DFT results

Crystal; Space group; Case; Method; Result; experiment
Nb4CN2; I4/mmm; -; PBE; "lattice constant a 4.429 Å; cell length c 8.738 Å; crystal density 7.976 g/cm^3; mean nearest-neighbor separation 2.155 Å; separation of the closest pair of atoms 2.116 Å"; -
Mn6CuAlC2; P4/mmm; Mn-site Li (Li_{Mn}) (site 1 of 3), 1/24 substitution; PBEsol; "lattice constant a 3.757 Å; cell length c 7.567 Å; avg. dopant–NN distance (2 neighbors) 1.889 Å; volumetric strain based on volume per atom -0.245 %"; -
Li2NbSbO6; R3; -; PBE; "lattice constant a 5.185 Å; cell length c 13.81 Å"; -
Y2ScInN4; R3m; N-site O (O_{N}) (next to 3 Sc and 3 Y), 6.25% O doping; PBEsol; "lattice constant a 3.343 Å; cell length c 32.29 Å; avg. dopant–NN distance (6 neighbors) 2.387 Å; volumetric strain based on volume per atom -0.367 %"; -
Zr3O; P6322; O-site N (N_{O}), 1/6 substitution; PBEsol; "lattice constant a 5.591 Å; cell length c 5.160 Å; avg. dopant–NN distance (6 neighbors) 2.234 Å; volumetric strain based on volume per atom 0.216 %"; -
ordered ZrSe1.5S1.5; Pm; -; PBE+D3(BJ); "lattice constant a 5.261 Å; length of lattice vector b 3.677 Å; cell length c 9.069 Å; crystal density 4.917 g/cm^3; mean nearest-neighbor separation 2.417 Å; β angle of the conventional unit cell 97.03 deg"; -
WMoGeSi3; P4mm; -; LDA; "lattice constant a 3.204 Å; cell length c 7.866 Å"; -
gamma-InSe; R3m; Cd substituting for In (site 1 of 2), 1 in 14; PBE+D3(BJ); "lattice constant a 4.059 Å; cell length c 24.48 Å; avg. dopant–NN distance (4 neighbors) 2.691 Å; volumetric strain based on volume per atom -0.606 %"; -
TaNb3C3; R3m; Ta-site W (W_{Ta}), 1/4 substitution; PBE; "lattice constant a 3.135 Å; cell length c 30.65 Å; avg. dopant–NN distance (3 neighbors) 2.098 Å; volumetric strain based on volume per atom -0.644 %"; -
Ba3SiO5 (tribarium silicate); I4/mcm; -; PBEsol; "lattice constant a 7.221 Å; cell length c 11.22 Å; crystal density 5.907 g/cm^3; mean nearest-neighbor separation 2.109 Å; average distance between Si and its 4 nearest neighbours 1.648 Å"; a = 7.302, c = 11.218 Å (diffraction)
Cu2PbGeS4; I-4; Cu-site Pt (Pt_{Cu}) (site 2 of 2), (001) biaxial strain ε∥ = -1.2% (ordered-cell indexing), 25% Pt; PBEsol; "lattice constant a 5.414 Å; cell length c 11.22 Å; avg. dopant–NN distance (4 neighbors) 2.453 Å; volumetric strain based on volume per atom -2.239 %"; -
WTaTe4; P-6m2; W-site Sc (Sc_{W}), 11.1% Sc doping; rev-vdW-DF2; "lattice constant a 3.626 Å; cell length c 13.89 Å; avg. dopant–NN distance (6 neighbors) 2.850 Å; volumetric strain based on volume per atom 0.620 %"; -
In2Ga2SSe3; P3m1; -; PBE+D3(BJ); "lattice constant a 3.856 Å; cell length c 16.37 Å"; -
In2Ga; Fmmm; -; PBEsol; "lattice constant a 4.461 Å; length of lattice vector b 4.767 Å; cell length c 12.98 Å; crystal density 7.202 g/cm^3; mean nearest-neighbor separation 3.024 Å; separation of the closest pair of atoms 3.024 Å"; -
pilsenite (Bi4Te3); -; Te-site Se (Se_{Te}) (3-fold site), 1/12 substitution; PBE+D3(BJ); "lattice constant a 4.430 Å; cell length c 41.41 Å; avg. dopant–NN distance (3 neighbors) 2.920 Å; volumetric strain based on volume per atom -0.886 %"; -
Ge3Si2C; Imm2; -; LDA; "lattice constant a 3.647 Å; length of lattice vector b 10.91 Å; cell length c 5.159 Å"; -